Calculated properties

| compound | space group | system | expt. | theory | remark | result |
|---|---|---|---|---|---|---|
| Pt3Pd2Cu | P-3m1 | (10-10) surface, 7.1 Å film | - | r2SCAN | - | specific surface energy 1.91 J m-2 |
| Ga7P4As3 | Cm | neutral As-on-Ga antisite (site 7 of 7), 42-atom cell, from the pure elements | - | PBEsol | - | formation enthalpy 2.30 eV |
| Ti2GaC(11-20) surface | R3m | 7.6 Å thick film | - | HSE06 | - | density of states within about 0.2 eV of the Fermi energy 0.509 states/eV per atom |
| CsMgBi | P4/nmm | (100) surface, 12.5 Å film | - | PBEsol | - | specific surface energy 0.37 J m-2 |
| fergusonite YNbO4 | C2/c | Ni(Nb), substituted fraction x = 1/4 | undoped YNbO4 (monoclinic fergusonite, C2/c): band gap 4.55 eV (powder, UV-vis diffuse reflectance) | HSE06 | - | theoretical largest gap near EF 1.881 eV; theoretical E_gap (HOMO-LUMO) 0.756 eV; net spin magnetization integrated over the cell 1 Bohr magnetons; maximum atom-resolved spin moment 0.342 Bohr magnetons |
| Ti2MoRh9 | P4/mmm | - | - | PBEsol | - | density of states within about 0.4 eV of the Fermi energy 0.712 states/eV per atom |
| YScCu2O4(11-20) surface | P-3m1 | 5.0 Å thick film | - | HISS | - | electron affinity χ 1.44 eV |
| NaSr3RuO6 | R-3c | - | - | HSE06 | not the ground state | theoretical largest gap near EF 2.467 eV; theoretical E_gap (HOMO-LUMO) 2.467 eV; maximum atom-resolved spin moment 1.866 Bohr magnetons |